At the HSE06 level, tetragonal K₂WO₄ [I4̄2m, #121] (remark: without LO-TO splitting) shows a highest optical phonon frequency at Γ of 959 cm-1. When K2WO4 (C2/m) is measured, the highest zone-centre phonon is 927 cm⁻¹ (powder, Raman spectroscopy).
According to SevenNet-l3i5 (machine-learned potential), monoclinic BaSrLa₂F₁₀ [C2, #5] has a volume of 16.4 A^3/atom.
At the evGW@r²SCAN level, cubic CdF₂ (-2.25% [111] uniaxial strain, lateral dimensions fixed) shows a theoretical direct band gap of 7.716 eV. As measured, unstrained CdF2 (Fm-3m) has a smallest direct gap of 8.7 eV.
According to GFN1-xTB (tight binding), Cu7Ag [Fm-3m] has a K_0 of 82 GPa.
According to DD-r²SCANH+SOC, rhombohedral BiAlF₆ [R3̄, #148] (16 GPa) has a theoretical direct band gap of 8.123 eV.
According to SOGGA, MnAlO3 [R-3] (remark: not the ground state) has an average DOS within approximately ±0.2 eV of the Fermi level of 0.578 states/eV per atom, a degree of spin polarisation around E_F of 99.84 % and a largest local spin magnetic moment μ_spin of 3.655 Bohr magnetons.
According to r2SCAN, orthorhombic TaNb [Cmmm, #65] (remark: without LO-TO splitting) has a highest optical phonon frequency at Γ of 169 cm-1.
At the r²SCAN50 level, orthorhombic Mg₃S₂Se [Immm, #71] shows a theoretical direct band gap of 5.817 eV.
At the r2SCAN level, triclinic Zr₄Ta [P1̄, #2] shows an average DOS within approximately ±0.4 eV of the Fermi level of 1.557 states/eV per atom and a largest normal-mode wavenumber at the simulation cell's Brillouin-zone center of 164.2 cm-1.
At the PBEsol level, rhombohedral GaAlAsSb [R3m, #160] (-2% isotropic strain within the (0001) plane) shows an energy difference ΔE with respect to the unstrained lattice of 8.921 meV atom⁻¹ and an average in-plane stress (σ_xx + σ_yy)/2 (tensile > 0) of -2.679 GPa.
At the r2SCAN level, Ba2Au2In [Immm] shows an average DOS within approximately ±0.2 eV of the Fermi level of 0.644 states/eV per atom, a free-carrier plasma energy averaged over all directions of 3.581 eV and a direction-averaged ρλ of 20.02 10⁻¹⁶ Ω m².
At the PBEsol+DMFT level, orthorhombic PdSbAs [Pmn2₁, #31] shows a largest long-lived d-shell local moment in the paramagnetic state of 0.009 Bohr magnetons, a highest instantaneous on-site magnetic moment of the d electrons of 0.819 Bohr magnetons and a quasiparticle mass enhancement 1/Z of 1.012.
At the HSE06 level, orthorhombic InGa₂Al₂N₅ [Imm2, #44] shows an a-axis lattice constant of 3.201 Å, a length of lattice vector b of 16.07 Å, a c of 4.535 Å, a theoretical density of 5.386 g/cm³, an average nearest-neighbor distance ⟨d_NN⟩ of 1.926 Å and a mean interatomic distance between gallium and its 4 nearest neighbouring atoms of 1.960 Å.
At the LDA level, monoclinic WMoSiGe₃ [Cm, #8] (uniaxially strained by +1% along [100]) shows a volume of 14.3 A^3/atom.
At the GFN1-xTB (tight binding) level, rhombohedral Ga₃AlBAs₅ [R3m, #160] (remark: without LO-TO splitting) shows a highest optical phonon frequency at Γ of 602 cm-1.
At the LDA level, tetragonal TaAu₂Cu [P4mm, #99] (remark: doubtful) shows an average electron speed at the Fermi level of 4.836 10⁵ m/s.
At the HSE06 level, hexagonal Mg₂AgAl [P6₃/mmc, #194] (in the Mg₂PdAl lattice) shows an average DOS within approximately ±0.2 eV of the Fermi level of 0.242 states/eV per atom.
According to PBEsol, RbKZnSn [P21/m] (+3.6% biaxial strain in the (001) plane) (remark: without LO-TO splitting) has a highest optical phonon frequency at Γ of 232 cm-1.
According to v2-sregTM, tetragonal Hf₂ZrTiN₄ [P4mm, #99] has a theoretical electronic band gap of 0.00 eV.
At the r2SCAN level, alpha-BiFeO₃ (-2% isotropic strain within the (101̄0) plane) (remark: without LO-TO splitting) shows a highest optical phonon frequency at Γ of 641 cm-1. In the lab, unstrained BiFeO3 (R3c) shows a highest zone-centre phonon of 598.84 cm⁻¹ (E mode, highest Raman-active mode).
At the HSE06 level, hexagonal V₃MoN₄ [P6̄m2, #187] shows an average DOS within approximately ±0.2 eV of the Fermi level of 0.198 states/eV per atom, a shear modulus (VRH average) of 295.5 GPa, a Hill-averaged Young's modulus of 706.3 GPa, a C11 of 741.1 GPa, a C12 of 204.0 GPa and a C13 of 148.3 GPa.
At the PBEsol level, trigonal LaYGa₂Zn₂ [P3̄m1, #164] shows a K_0 of 76 GPa.
According to PBEsol, TaSiSb [P4/nmm] has an average DOS within approximately ±0.2 eV of the Fermi level of 0.223 states/eV per atom, a shear modulus (VRH average) of 103.7 GPa, a Hill-averaged Young's modulus of 253.2 GPa, a C11 of 258.6 GPa, a C12 of 99.84 GPa and a C13 of 89.10 GPa.
At the HSE06 level, In2Al2SbAs3 [P-4m2] (remark: without LO-TO splitting) shows a highest optical phonon frequency at Γ of 357 cm-1.
According to PET-OMAD-S (machine-learned potential), PbSe [I4/mmm] (remark: doubtful: it includes the strain energy of another functional's geometry) has a formation energy from the elements of -0.53 eV/atom. In the lab, PbSe (NaCl type, Fm-3m) shows a formation enthalpy of -0.516 eV/atom (298 K).
According to r2SCAN, scheelite-type YVO₄ (remark: without LO-TO splitting) has a highest optical phonon frequency at Γ of 848 cm-1. In experiments on it, the highest zone-centre phonon is 828 cm⁻¹ (Raman scattering).
According to r2SCAN, tetragonal Ba₂MgS₂Br₂ [I4/mmm, #139] has an a-axis lattice constant of 4.967 Å, a c of 16.71 Å, a theoretical density of 4.213 g/cm³, an average nearest-neighbor distance ⟨d_NN⟩ of 2.832 Å and an average distance from Br to the nearest atom of 3.003 Å.
According to rSCAN, cubic Mg₃CdTe₄ [P4̄3m, #215] has a volume of 34.1 A^3/atom.
According to HSE06, trigonal Cd₃ZnS₂Te₂ [P3m1, #156] (6 GPa) has a theoretical electronic band gap of 1.05 eV.
According to HSE06, Sn4SSe2Te [C2/m] has a theoretical electronic band gap of 0.00 eV.
According to PBEsol, monoclinic AgSeO₃ [P2₁/m, #11] (+4.5% isotropic strain within the (001) plane) has a volume of 12.9 A^3/atom.
At the PBEsol level, Cd5Hg2S6Se [Imm2] (+1% uniaxial strain along [100]) shows a volume of 25.4 A^3/atom.